β-NNbO, +0.5% equibiaxial strain in (010) | PET-OMat-S+D3(BJ) (machine-learned potential) | volume: 11 Å³ per atom [experiment: unstrained NNbO (P21/c): volume 10.65 Å³/atom (diffraction)]
gold iron iodide AuFeI4 (I-4, #82), lattice fixed to that of AgFeI4 | DFT (PBEsol) | density of states within about 0.2 eV of the Fermi level: 0.337 states/eV per atom | spin polarisation near the Fermi level: -10.76 % | largest spin moment on one atom: 3.477 μB
Ba2SSe3SnSr (Pm, #6) | DFT (PBEsol) | energy of formation: -1.7 eV per atom
intermetallic YTiAl4 (F-43m, #216), lattice fixed to that of YScAl4 | r2SCAN meta-GGA | electron-phonon coupling constant λ: 0.126 | electrons' mean free path at 300 K: 12.46 nm